First-principles data

r2SCAN+U gives monoclinic BaV$_2$O$_{10}$P$_2$ (#14) a volume of 13.1 Å³ per atom. Experimentally, it has a volume of 13.01 Å³/atom (diffraction).

DFT-r2SCAN gives Ni2RhCu (I4/mmm) a volume of 11.7 Å³ per atom.

r2SCAN+rVV10 predicts that Cs4Rb2BiAs (P-6m2) has a volume of 49.5 Å³ per atom.

DFT-r2SCAN gives tetragonal AlCuFe$_2$ (#139) a volume of 12.2 Å³ per atom.